Computed values

rock-salt HfN, uniaxial strain ∥ [111]: +1.6%, transverse dimensions constant; r²SCAN; density of states within about 0.2 eV of the Fermi level: 0.302 states/eV per atom; mean Fermi velocity: 10.89 10⁵ m/s; Drude plasma energy (in the basal plane): 9.153 eV; Drude plasma energy (along c): 9.289 eV; resistivity times mean free path, ρλ (mean over directions): 6.683 10⁻¹⁶ Ω m²; resistivity times mean free path, ρλ (in the basal plane): 6.796 10⁻¹⁶ Ω m² [measured: HfN (Fm-3m): plasma energy 8.09 eV (film, 295 K, Drude-Lorentz fit to published optical spectra)]
ZnSrBaGe [R3m, rhombohedral]; vdW-DF3-opt2; density of states within about 0.2 eV of the Fermi level: 0.512 states/eV per atom; mean Fermi velocity: 2.633 10⁵ m/s
SnCuAu4 [Cmmm, orthorhombic]; optB86b-vdW; density of states within about 0.2 eV of the Fermi level: 0.303 states/eV per atom
ZnPSe [Pmn21, orthorhombic], constrained to the CoPSe lattice; revTPSS; density of states within about 0.2 eV of the Fermi level: 0.318 states/eV per atom
WMo3N4 [Cmm2]; OFR2; density of states within about 0.2 eV of the Fermi level: 0.554 states/eV per atom
TaZrSi [I4/mmm, tetragonal]; HISS; density of states within about 0.2 eV of the Fermi level: 0.305 states/eV per atom
AuSb2 [Pnnm, orthorhombic]; LDA (VWN); density of states within about 0.2 eV of the Fermi level: 0.483 states/eV per atom
TaTiCN [P-6m2], on the lattice of TaWCN; TPSS; density of states within about 0.2 eV of the Fermi level: 0.810 states/eV per atom
Pd2CoFe3 [P4/mmm, tetragonal]; LDA+SOC; density of states within about 0.2 eV of the Fermi level: 0.965 states/eV per atom; largest spin moment on one atom: 2.821 μB; largest orbital moment on one atom, in size: 0.079 μB
NiPtRu2 [Pmm2, orthorhombic]; LDA; density of states within about 0.2 eV of the Fermi level: 1.056 states/eV per atom; mean Fermi velocity: 3.602 10⁵ m/s
AlNi6Si [P4/mmm, tetragonal]; r2SCAN+rVV10; density of states within about 0.2 eV of the Fermi level: 0.579 states/eV per atom; spin polarisation near the Fermi level: -65.78 %; largest spin moment on one atom: 0.251 μB
C40 VSi2 [P6222, hexagonal], biaxial ε_∥ = -1%, (11-20) plane; PBEsol; density of states within about 0.2 eV of the Fermi level: 0.572 states/eV per atom; energy relative to the unstrained cell: 3.845 meV/atom; mean in-plane stress, positive in tension: -5.120 GPa